OFR2 gives Mg2SnHg2Te5 (space group R3m) (remark: doubtful: it includes the strain energy of another functional's geometry) a formation energy from the elements of -0.42 eV atom⁻¹.
DFT-PBEsol predicts that SnGe5Te6 (space group P2/m) has a formation energy from the elements of -0.11 eV atom⁻¹.
r²SCAN+D3(BJ) gives V2Nb2S5Se3 (space group Pm) (remark: doubtful: it includes the strain energy of another functional's geometry) a formation energy from the elements of -1.06 eV atom⁻¹.
SevenNet-0 (machine-learned potential) gives MgSc3O (space group Cmcm) (remark: doubtful: it relaxed to a cell whose proportions differ from the given one's by over 8%) a formation energy from the elements of -1.28 eV atom⁻¹.
DFT-HSE06 gives CuNi2Se4 (space group C2/m) a formation energy from the elements of -0.23 eV atom⁻¹.
SevenNet-0 (machine-learned potential) gives Hf3Mo2C3N2 (space group I4/mmm) a formation energy from the elements of -0.91 eV atom⁻¹.
DFT-PBEsol gives TaPt6Ga (space group P4/mmm) a formation energy from the elements of -0.63 eV atom⁻¹.
r²SCAN-L gives β-SrSi2 (remark: doubtful: it includes the strain energy of another functional's geometry) a formation energy from the elements of -0.37 eV atom⁻¹. In experiments on it, the formation enthalpy is -120.9 kJ/mol (298 K, Knudsen effusion mass spectrometry and weight loss).
DFT-HSE06 gives Sr2Zn4GeSi3 (space group P-4m2) (remark: doubtful: it includes the strain energy of another functional's geometry) a formation energy from the elements of -0.29 eV atom⁻¹.
MS-PBEl predicts that Hf2N (space group I41/amd) has a formation energy from the elements of -1.18 eV atom⁻¹.
RPA@r²SCAN gives InNbCN (space group P-6m2) a formation energy from the elements of 0.07 eV atom⁻¹.
DFT-PBEsol gives NbRu2Co (space group Pmm2) a formation energy from the elements of -0.14 eV atom⁻¹.